{"formula": "ordered Sn0.375Si0.625", "sg": "P-43m, No. 215", "xc": "PBE", "bulk modulus B_0 [GPa]": 63}
{"formula": "Hf3N8Sn3", "sg": "Imm2, No. 44", "xc": "MACE-MPA-0 (machine-learned potential)", "bulk modulus B_0 [GPa]": 164}
{"formula": "B4N3P", "sg": "P-6m2, No. 187", "xc": "GFN1-xTB (tight binding)", "remark": "doubtful: it relaxed to a cell whose proportions differ from the given one's by over 8%", "bulk modulus B_0 [GPa]": 117}
{"formula": "Cd3Pd", "sg": "Pm-3m, No. 221", "xc": "MACE-MPA-0 (machine-learned potential)", "bulk modulus B_0 [GPa]": 78}
{"formula": "Ni", "sg": "Fm-3m, No. 225", "expt.": "bulk modulus 180 GPa (fcc)", "xc": "PBE", "remark": "doubtful", "bulk modulus B_0 [GPa]": 202}
{"formula": "InGaAlSb3", "sg": "Cm", "xc": "MACE-MPA-0 (machine-learned potential)", "bulk modulus B_0 [GPa]": 47}
{"formula": "CoNi2Sn6", "sg": "I4/mmm", "xc": "SevenNet-0 (machine-learned potential)", "bulk modulus B_0 [GPa]": 83}
{"formula": "I8Li6Mg", "sg": "Fm-3m, No. 225", "xc": "PET-MAD-S 1.6 (machine-learned potential)", "bulk modulus B_0 [GPa]": 19}
{"formula": "Ga7BP8", "sg": "Pm", "xc": "PBEsol", "bulk modulus B_0 [GPa]": 91}
{"formula": "rock-salt InN", "sg": "Fm-3m", "expt.": "bulk modulus 163 GPa (rock-salt, high-pressure phase, zero-pressure value, energy-dispersive XRD)", "xc": "PBE", "bulk modulus B_0 [GPa]": 155}
{"formula": "Rh", "sg": "Fm-3m", "expt.": "bulk modulus 266.5 GPa (300 K)", "xc": "PBEsol", "bulk modulus B_0 [GPa]": 292}
{"formula": "Al4PAs2Sb", "sg": "Pmm2", "xc": "PET-OMat-S (machine-learned potential)", "bulk modulus B_0 [GPa]": 65}
{"formula": "CoFeNi3Pt3", "sg": "P-4m2, No. 115", "xc": "SevenNet-l3i5 (machine-learned potential)", "bulk modulus B_0 [GPa]": 264}
{"formula": "Ta3NbC4", "sg": "Pm-3m", "xc": "AM05", "bulk modulus B_0 [GPa]": 345}
{"formula": "BiIr2NbS8", "sg": "Pmn21, No. 31", "xc": "PET-MAD-S 1.6+D3(BJ) (machine-learned potential)", "bulk modulus B_0 [GPa]": 38}
{"formula": "W", "sg": "Im-3m, No. 229", "expt.": "bulk modulus 323.2 GPa (298 K, isothermal)", "xc": "MACE-MPA-0 (machine-learned potential)", "bulk modulus B_0 [GPa]": 368}
{"formula": "Mg3Bi2", "sg": "P-3m1", "case": "on the lattice of Mg3Sb2", "expt.": "unstrained Mg3Bi2 (P-3m1): bulk modulus 38.4 GPa (resonant ultrasound spectroscopy)", "xc": "PBE", "bulk modulus B_0 [GPa]": 52}
{"formula": "ordered In0.5Ga0.5As0.5Sb0.5", "sg": "P3m1, No. 156", "case": "on the lattice of InAlAsSb", "xc": "PET-MAD-S 1.6 (machine-learned potential)", "bulk modulus B_0 [GPa]": 50}
{"formula": "GeTi", "sg": "F-43m, No. 216", "case": "on the lattice of PbGe", "xc": "PBEsol", "bulk modulus B_0 [GPa]": 15}
{"formula": "wurtzite AlAs", "sg": "P63mc", "expt.": "AlAs (zincblende, F-43m): bulk modulus 74 GPa", "xc": "r2SCAN", "bulk modulus B_0 [GPa]": 76}
{"formula": "Co2SeS", "sg": "P-6m2", "xc": "PBEsol", "bulk modulus B_0 [GPa]": 169}
{"formula": "KNaPdH4", "sg": "I-4m2", "xc": "PET-OMAD-S (machine-learned potential)", "bulk modulus B_0 [GPa]": 18}
{"formula": "InN5Sc3Y", "sg": "Cm, No. 8", "xc": "PET-OMat-S+D3(BJ) (machine-learned potential)", "bulk modulus B_0 [GPa]": 184}
{"formula": "GeO7SiY2", "sg": "Cm, No. 8", "xc": "SevenNet-l3i5+D3(BJ) (machine-learned potential)", "bulk modulus B_0 [GPa]": 129}